First-principles data

r²SCAN gives GaAl4N5 [P3m1] (temperature: 300, grain: 20) a r2SCAN Boltzmann-transport lattice thermal conductivity κ_l along the best-conducting direction at 300 K of 190.31 W/mK, an isotropic average of the lattice thermal conductivity tensor at 300 K without isotopic disorder (phonon Boltzmann equation, r2SCAN meta-GGA) of 152.39 W/mK, a Γ_4ph/Γ_total of heat-carrying phonons at 300 K (r2SCAN, BTE) of 2.0 %, a mean free path above which phonons carry half of the heat at 300 K (Boltzmann transport, r²SCAN) of 187.0 nm, a r2SCAN-BTE κ_l ∥ a at 300 K of 190.31 W/mK and a b-axis lattice thermal conductivity at 300 K from the Boltzmann transport equation with r2SCAN of 190.31 W/mK.
r²SCAN predicts that AuInO2 [R-3m] (temperature: 300) has a r2SCAN Boltzmann-transport lattice thermal conductivity κ_l along the best-conducting direction at 300 K of 35.33 W/mK, an isotropic average of the lattice thermal conductivity tensor at 300 K without isotopic disorder (phonon Boltzmann equation, r2SCAN meta-GGA) of 25.45 W/mK, a Γ_4ph/Γ_total of heat-carrying phonons at 300 K (r2SCAN, BTE) of 15.0 %, a mean free path above which phonons carry half of the heat at 300 K (Boltzmann transport, r²SCAN) of 86.9 nm, a r2SCAN-BTE κ_l ∥ a at 300 K of 20.47 W/mK and a b-axis lattice thermal conductivity at 300 K from the Boltzmann transport equation with r2SCAN of 20.47 W/mK.
r2SCAN+rVV10 predicts that CsTlGe2Te4 [P21/c] (temperature: 300) has a r2SCAN Boltzmann-transport lattice thermal conductivity κ_l along the best-conducting direction at 300 K of 0.45 W/mK, an isotropic average of the lattice thermal conductivity tensor at 300 K without isotopic disorder (phonon Boltzmann equation, r2SCAN meta-GGA) of 0.37 W/mK, a Γ_4ph/Γ_total of heat-carrying phonons at 300 K (r2SCAN, BTE) of 12.5 %, a mean free path above which phonons carry half of the heat at 300 K (Boltzmann transport, r²SCAN) of 26.8 nm, a r2SCAN-BTE κ_l ∥ a at 300 K of 0.28 W/mK and a b-axis lattice thermal conductivity at 300 K from the Boltzmann transport equation with r2SCAN of 0.37 W/mK.
r²SCAN gives CuNbMoTe4 [Pbcm] (temperature: 300) a r2SCAN Boltzmann-transport lattice thermal conductivity κ_l along the best-conducting direction at 300 K of 10.33 W/mK, an isotropic average of the lattice thermal conductivity tensor at 300 K without isotopic disorder (phonon Boltzmann equation, r2SCAN meta-GGA) of 8.38 W/mK, a Γ_4ph/Γ_total of heat-carrying phonons at 300 K (r2SCAN, BTE) of 3.6 %, a mean free path above which phonons carry half of the heat at 300 K (Boltzmann transport, r²SCAN) of 130.4 nm, a r2SCAN-BTE κ_l ∥ a at 300 K of 10.33 W/mK and a b-axis lattice thermal conductivity at 300 K from the Boltzmann transport equation with r2SCAN of 4.11 W/mK.
r²SCAN predicts that GaAl(BO3)2 [R-3] (temperature: 300) has a r2SCAN Boltzmann-transport lattice thermal conductivity κ_l along the best-conducting direction at 300 K of 21.37 W/mK, an isotropic average of the lattice thermal conductivity tensor at 300 K without isotopic disorder (phonon Boltzmann equation, r2SCAN meta-GGA) of 21.18 W/mK, a Γ_4ph/Γ_total of heat-carrying phonons at 300 K (r2SCAN, BTE) of 2.8 %, a mean free path above which phonons carry half of the heat at 300 K (Boltzmann transport, r²SCAN) of 53.9 nm, a r2SCAN-BTE κ_l ∥ a at 300 K of 21.37 W/mK and a b-axis lattice thermal conductivity at 300 K from the Boltzmann transport equation with r2SCAN of 21.37 W/mK.
r²SCAN gives zinc monoarsenide [Pbca] (temperature: 300) a r2SCAN Boltzmann-transport lattice thermal conductivity κ_l along the best-conducting direction at 300 K of 3.62 W/mK, an isotropic average of the lattice thermal conductivity tensor at 300 K without isotopic disorder (phonon Boltzmann equation, r2SCAN meta-GGA) of 3.38 W/mK, a Γ_4ph/Γ_total of heat-carrying phonons at 300 K (r2SCAN, BTE) of 8.4 %, a mean free path above which phonons carry half of the heat at 300 K (Boltzmann transport, r²SCAN) of 93.7 nm, a r2SCAN-BTE κ_l ∥ a at 300 K of 2.88 W/mK and a b-axis lattice thermal conductivity at 300 K from the Boltzmann transport equation with r2SCAN of 3.62 W/mK. Experiment gives it a thermal conductivity of 2 W/(m K) (295 K, total conductivity measured at 2-400 K).
r²SCAN predicts that Mg3ZnO4 [Pm-3m] (temperature: 300) has a r2SCAN Boltzmann-transport lattice thermal conductivity κ_l along the best-conducting direction at 300 K of 22.88 W/mK, an isotropic average of the lattice thermal conductivity tensor at 300 K without isotopic disorder (phonon Boltzmann equation, r2SCAN meta-GGA) of 23.75 W/mK, a Γ_4ph/Γ_total of heat-carrying phonons at 300 K (r2SCAN, BTE) of 9.5 %, a mean free path above which phonons carry half of the heat at 300 K (Boltzmann transport, r²SCAN) of 144.7 nm, a r2SCAN-BTE κ_l ∥ a at 300 K of 22.88 W/mK and a b-axis lattice thermal conductivity at 300 K from the Boltzmann transport equation with r2SCAN of 22.88 W/mK.
r²SCAN predicts that Be2SeS [P-4m2] (temperature: 300, grain: 100) has a r2SCAN Boltzmann-transport lattice thermal conductivity κ_l along the best-conducting direction at 300 K of 85.94 W/mK, an isotropic average of the lattice thermal conductivity tensor at 300 K without isotopic disorder (phonon Boltzmann equation, r2SCAN meta-GGA) of 99.65 W/mK, a Γ_4ph/Γ_total of heat-carrying phonons at 300 K (r2SCAN, BTE) of 4.4 %, a mean free path above which phonons carry half of the heat at 300 K (Boltzmann transport, r²SCAN) of 222.7 nm, a r2SCAN-BTE κ_l ∥ a at 300 K of 85.94 W/mK and a b-axis lattice thermal conductivity at 300 K from the Boltzmann transport equation with r2SCAN of 85.94 W/mK.